DFT results

According to r2SCAN, A-type La2O3 has a shear elastic modulus of 43 GPa and an elastic modulus of 115 GPa.
At the r2SCAN+rVV10 level, InRb3Sb2 (Ibam, no. 72) shows a shear elastic modulus of 7 GPa and an elastic modulus of 18 GPa.
At the r2SCAN+rVV10 level, GeNd3Te2 (Fddd, no. 70) shows a shear elastic modulus of 38 GPa and an elastic modulus of 96 GPa.
At the r2SCAN+rVV10 level, Ba3O7Sn2 (I4/mmm, no. 139) shows a shear elastic modulus of 70 GPa and an elastic modulus of 178 GPa.
At the r2SCAN+rVV10 level, GaSc5Te4 (I4/m, no. 87) shows a shear elastic modulus of 41 GPa and an elastic modulus of 102 GPa.
According to r2SCAN+rVV10, NASICON-type Nb2O12P3 has a shear elastic modulus of 38 GPa and an elastic modulus of 97 GPa.
According to r2SCAN, niggliite (PtSn) has a shear elastic modulus of 49 GPa and an elastic modulus of 133 GPa.
At the r2SCAN+rVV10 level, epsilon-Ag2V4O11 (C2/m) shows a shear elastic modulus of 37 GPa and an elastic modulus of 99 GPa.
According to r2SCAN, TaVO5 (Pnma) has a shear elastic modulus of 48 GPa and an elastic modulus of 127 GPa.
At the r2SCAN+rVV10 level, AgBiSr (P63/mmc, no. 194) shows a shear elastic modulus of 27 GPa and an elastic modulus of 67 GPa.
At the r2SCAN level, In2IrLi (Fm-3m, no. 225) shows a shear elastic modulus of 44 GPa and an elastic modulus of 116 GPa.
At the r2SCAN level, CdHo (Pm-3m, no. 221) shows a shear elastic modulus of 31 GPa and an elastic modulus of 80 GPa.
At the r2SCAN level, Ta3Mo4 (I4/mmm) shows a shear elastic modulus of 97 GPa and an elastic modulus of 258 GPa.
According to r2SCAN+rVV10, OZr3 (R32, no. 155) has a shear elastic modulus of 69 GPa and an elastic modulus of 177 GPa.
According to r2SCAN, OTa (Pm-3m, no. 221) has a shear elastic modulus of 180 GPa and an elastic modulus of 446 GPa.
At the LDA level, Ge2O6Zr (Pbcn, no. 60) shows a shear elastic modulus of 123 GPa and an elastic modulus of 315 GPa.
According to r2SCAN, Ni2SnP (Pnma) has a shear elastic modulus of 62 GPa and an elastic modulus of 161 GPa.
At the r2SCAN+D4 level, ClFO2W (Cc, no. 9) shows a shear elastic modulus of 20 GPa and an elastic modulus of 49 GPa.
At the r2SCAN+rVV10 level, Ba2RhZn (P63/mmc) shows a shear elastic modulus of 7 GPa and an elastic modulus of 18 GPa.
According to PBEsol, Ta4TiW3 (Pmmm, no. 47) has a shear elastic modulus of 82 GPa and an elastic modulus of 220 GPa.
According to r2SCAN, H48Mn8Na7Sr8Tl (Imm2, no. 44) has a shear elastic modulus of 22 GPa and an elastic modulus of 54 GPa.
When MnNi4 (alloy, Fm-3m) is measured, the Young's modulus is 191 GPa (nanoindentation). At the r2SCAN+rVV10 level, MnNi4 (I4/m, no. 87) shows a shear elastic modulus of 94 GPa and an elastic modulus of 243 GPa.
At the r2SCAN+rVV10 level, K2Re3S6 (C2/c, no. 15) shows a shear elastic modulus of 25 GPa and an elastic modulus of 62 GPa.
At the LDA level, Cr5W4 (I4/mmm, no. 139) shows a shear elastic modulus of 141 GPa and an elastic modulus of 368 GPa.
At the r2SCAN+rVV10 level, vulcanite CuTe (Pmmn, no. 59) shows a shear elastic modulus of 16 GPa and an elastic modulus of 41 GPa.
According to r2SCAN, Co2MoTa3 (Fmm2, no. 42) has a shear elastic modulus of 94 GPa and an elastic modulus of 250 GPa.
According to r2SCAN, Mg2ScCr3S8 (R-3m) has a shear elastic modulus of 33 GPa and an elastic modulus of 87 GPa.
According to r2SCAN, AgAuSe4 (P21/m, no. 11) has a shear elastic modulus of 16 GPa and an elastic modulus of 41 GPa.
According to r2SCAN, ordered Sc0.5In0.5N (Pna21, no. 33) has a shear elastic modulus of 48 GPa and an elastic modulus of 129 GPa.
At the r2SCAN level, Sc2Ni3Ge5 (Ibam) shows a shear elastic modulus of 46 GPa and an elastic modulus of 123 GPa.
According to r2SCAN, TiMo (Cmmm) has a shear elastic modulus of 42 GPa and an elastic modulus of 117 GPa.
At the r2SCAN level, Ga2Pd9Ta (P4/mmm, no. 123) shows a shear elastic modulus of 68 GPa and an elastic modulus of 182 GPa.